Simulation summary

We ran DFT-r2SCAN on Nb5Se4 in I4/m and found that its volume is 18.9 Å^3/atom.
When Pt2AlGe in P2_1/c is calculated with DFT-PBEsol, the volume is 15.8 Å^3/atom.
We ran DFT-r2SCAN on Ta2Mo16H3Te24 in P-1 and found that its volume is 24.9 Å^3/atom.
We ran DFT-r2SCAN on L12 ScPt3 in Pm-3m (spin-paired calculation) and found that its volume is 15.7 Å^3/atom. In experiments on ScPt3 (Pm-3m), the volume is 15.50 Å³/atom (diffraction).
We ran DFT-r2SCAN on wurtzite MnO and found that its volume is 12.8 Å^3/atom. When MnO (P63mc) is measured, the volume is 13.26 Å³/atom (diffraction).
We ran HSE06+D3 on TlNdSe2 in R-3m and found that its volume is 29.3 Å^3/atom.
When La5Al3Ti3O18 in C2/m is calculated with DFT-HSE06, the volume is 11.6 Å^3/atom.
We ran DFT-r2SCAN on LaCo2Al9 in P6/mmm and found that its volume is 18.5 Å^3/atom.
We ran DFT-r2SCAN on MgGa2GeO6 in R3 and found that its volume is 9.6 Å^3/atom.
When Ru2TaIn in Fm-3m is calculated with r²SCAN+rVV10, the volume is 15.7 Å^3/atom.
We ran r²SCAN+rVV10 on RaCN2 in I4/mcm and found that its volume is 17.3 Å^3/atom.
When Mg5Te4Se in R3m is calculated with HSE06+D3, the volume is 23.6 Å^3/atom.